First-principles data

Q: What does SOGGA11 give for In2AlGa3Sb6 [P1]?
A: The volume per atom is 31 Å³/atom.

Task: estimate the PBEsol result for Li6S2Se [I4/mmm, No. 139].
Answer: low-frequency dielectric constant 8

Q: What does HSE06 give for GeSi7 [Cm] (-2.4% biaxial strain in the (001) plane)?
A: The calculated minimum direct band gap is 1.508 eV, the total energy per atom referenced to zero strain is 15.19 meV atom⁻¹ and the mean in-plane stress σ_∥ (positive = tensile) is -5.093 GPa.

Task: estimate the PET-MAD-S 1.6 (machine-learned potential) result for La2RuCuZn4 [Amm2] (remark: without LO-TO splitting).
Answer: highest phonon wavenumber at q = 0 (without LO–TO splitting) 176 cm⁻¹

Q: What does PET-OMAD-S (machine-learned potential) give for V4FeW3 [Im-3m] (+1.8% shear strain between [110] and [001])?
A: The lowest zone-centre optic mode frequency (negative when imaginary) is 136.9 cm⁻¹.

Task: estimate the WC result for CuRhIr2 [Pmm2, No. 25] (using the Ir2RhPt cell parameters).
Answer: calculated VBM–CBM gap 0.0 eV

Task: estimate the SevenNet-l3i5 (machine-learned potential) result for RbSbF6 [R-3] (remark: doubtful: it relaxed to a cell whose proportions differ from the given one's by over 8%).
Answer: volume per atom 22 Å³/atom

Q: What does r2SCAN give for LiBF4 [Cmcm] (remark: without LO-TO splitting)?
A: The highest phonon wavenumber at q = 0 (without LO–TO splitting) is 1112 cm⁻¹.

Task: estimate the mBEEF result for Zr3CN2 [P-3m1, No. 164] (using the Ti3CN2 cell parameters).
Answer: average DOS within approximately ±0.2 eV of the Fermi level 0.239 states/eV per atom

Task: estimate the r2SCAN result for AlGa2PAs2 [Cm, No. 8].
Answer: volume per atom 22 Å³/atom

Q: What does N12 give for KCaIrH6 [F-43m]?
A: The volume per atom is 12 Å³/atom.

Q: What does HSE06 give for CuPt2Hf [P4/mmm, No. 123]?
A: The lowest zone-centre optic mode frequency (negative when imaginary) is 101.6 cm⁻¹.

Task: estimate the PBEsol result for Hf2Mn2Al3 [P6/mmm] (remark: not the ground state).
Answer: elastic stiffness constant C13 46.97 GPa, elastic stiffness constant C33 286.5 GPa, elastic stiffness constant C44 76.92 GPa, highest Gamma-point phonon wavenumber of the calculated cell 561.9 cm⁻¹, max. atomic spin moment m_s 2.421 Bohr magnetons and ν (Hill average) 0.230

Q: What does r2SCAN give for AgAuPtY [I-4m2, No. 119] (+1% uniaxial deformation along [001])?
A: The average transverse strain is -0.506 %.

Q: What does r2SCAN+SOC give for V4ZnSnC2 [P-6m2]?
A: The volume per atom is 13 Å³/atom.

Q: What does LDA give for Sc3BSn [Pm-3m, No. 221]?
A: The calculated VBM–CBM gap is 0.0 eV.

Task: estimate the BLYP result for GaLiO2 [I4_1/amd, No. 141].
Answer: volume per atom 10 Å³/atom
In experiments on GaLiO2 (Pna21), the volume is 10.75 Å³/atom (diffraction).

Q: What does DD-RSH-CAM give for CaHe2SnF6 [Fm-3m, No. 225]?
A: The calculated VBM–CBM gap is 13.9 eV.

Task: estimate the OFR2 result for Hf2BaAs2 [I4/mmm, No. 139].
Answer: volume per atom 25 Å³/atom

Q: What does LDA give for Be2Si [Fm-3m, No. 225]?
A: The lowest zone-centre optic mode frequency (negative when imaginary) is 371.4 cm⁻¹.

Q: What does HSEsol+SOC give for InAu [P6_3/mmc, No. 194]?
A: The volume per atom is 22 Å³/atom.

Task: estimate the PBEsol result for Zn4CdSSe4 [R3m, No. 160].
Answer: elastic stiffness constant C13 40.25 GPa, elastic stiffness constant C33 118.2 GPa, elastic stiffness constant C44 21.68 GPa, ν (Hill average) 0.322, longitudinal sound velocity v_l (polycrystalline) 4.301 km/s and aggregate shear-wave velocity V_S 2.202 km/s

Q: What does GW (G0W0@PBE) give for PbCa2Br6 [C2/m, No. 12]?
A: The calculated minimum direct band gap is 5.028 eV.

Task: estimate the r2SCAN result for Ca5Se4Te [I4/m, No. 87] (-3% isotropic strain within the (001) plane).
Answer: lowest zone-centre optic mode frequency (negative when imaginary) 75.10 cm⁻¹, average electronic part of the relative permittivity 5.391, orientationally averaged refractive index in the long-wavelength limit 2.322 and birefringence (n_e − n_o) -0.023